Simulation summary

## hafnium titanate (#141)
r2SCAN+U results
highest vibration at Γ, without the longitudinal shift: 924 cm⁻¹
share of the strongest infrared line in the strength of all: 49 %
strength of the strongest infrared line: 3686 km/mol per formula unit
strength per volume of all the infrared lines: 103.46 km/mol per Å³
frequency of the strongest infrared line: 688 cm⁻¹

## PdPb$_{3}$Bi$_{2}$ (#123)
anisotropic Eliashberg theory in r2SCAN results
superconducting temperature by anisotropic Eliashberg theory in r2SCAN: 5.9 K

## potassium dithionate (#150)
DFT (r2SCAN) results
computed band gap: 6.03 eV

## BiTa$_{3}$S$_{6}$ (#189)
DFT (r2SCAN) results
density: 7.49 g/cm³
energy above competing phases: 30 meV/atom
cohesive energy: 5.46 eV/atom
states at Fermi level: 0.06 per eV per atom

## Nd2PdPtO5 (P2/m)
an optimally tuned hybrid results
remark: 4f levels left out
computed band gap: 2.77 eV

## FeAu$_{2}$RhO$_{4}$(10$\bar{1}$1) (#166)
r2SCAN+U results
surface energy: 1.14 J/m2

## RbCu2I2Br (Imm2)
r2SCAN+rVV10, at 0 K, by one route results
spontaneous polarisation: 26.0 μC/cm²

## Ra$_{4}$Pt$_{5}$Cd (#12)
DFT-PBEsol results
density: 12.48 g/cm³
states at Fermi level: 0.29 per eV per atom

## Mg$_{2}$CrTa$_{2}$O$_{8}$ (#2)
Boltzmann equation in r2SCAN+U results
share of the lattice thermal conductivity that is tunnelling between modes at 300 K by the Boltzmann equation in r2SCAN+U: 11.50 %
mean width of the phonons, as a share of their frequency, at 300 K by the Boltzmann equation in r2SCAN+U: 1.72 %

## Hg$_{2}$PoSe (#10)
r2SCAN+rVV10 results
computed band gap: 0.00 eV

## monoclinic copper germanium sulfide
hybrid DFT (HSE06) results
computed band gap: 1.20 eV
experiment: band gap 1.65 eV (powder, 295 K, quantum-efficiency edge)

## PbSn$_{2}$Po$_{3}$(001) (#139)
r2SCAN+rVV10 results
surface energy: 0.33 J/m2